Calculated properties

Q: What does HSE06 give for In8Bi4Se3S (C222)?
A: The calculated band gap is 0.00 eV.

Q: What does HSE06 give for a (010) film of Sc3As2S (about 8 Å thick, with Ga for the outermost Sc)?
A: The calculated band gap is 0.00 eV.

Q: What does HISS give for the (010) surface of Sn2CaSe3 (C2/m, no. 12) (t_film = 6.3 Å)?
A: The calculated band gap is 0.00 eV.

Task: estimate the HSE06 result for the (11-20) surface of Pt3Co (R-3m, no. 166) (t_film = 5.4 Å).
Answer: calculated band gap 0.00 eV

Task: estimate the PBEsol+DMFT result for a two-dimensional crystal of CrAgP2S6 (P2/c, no. 13) (2-layer-thick film) (remark: not the ground state).
Answer: calculated band gap 1.18 eV
Measurements on bulk CrAgP2S6 (P2/c) find an optical gap of 1.32 eV (300 K, absorption onset from transmission and reflection).

Q: What does MS-B86bl give for β-W?
A: The calculated band gap is 0.00 eV.
Experiment gives it a band gap of 0 eV (β, a metal, no gap).

Task: estimate the HSE06 result for the (110) surface of AlAu2 (Cmc21, no. 36) (t_film = 9.6 Å).
Answer: calculated band gap 0.00 eV
Experiment gives bulk AlAu2 (phase not stated) a band gap of 0 eV (metallic, no gap).

Task: estimate the HSE06@PBE result for GaAl4NP4 (Imm2, no. 44).
Answer: calculated band gap 1.34 eV

Task: estimate the r²SCAN+D3(BJ) result for the (100) surface of IrGe (Pnma, no. 62) (t_film = 13.9 Å).
Answer: calculated band gap 0.00 eV
Measurements on bulk IrGe (Pnma) find a band gap of 0 eV (a metal, no gap).

Q: What does HSE06 give for AlMo5 (C2/m, no. 12)?
A: The calculated band gap is 0.00 eV.

Task: estimate the HSE06 result for the (110) surface of Cd2ZnSe3 (Cmc21) (12.3 Å film).
Answer: calculated band gap 2.34 eV
Experimentally, bulk Cd2ZnSe3 (alloy, P63mc) has a band gap of 1.99 eV (295 K, photoluminescence).

Q: What does PBEsol+DMFT give for NbZrNO3 (P21, no. 4)?
A: The calculated band gap is 3.28 eV.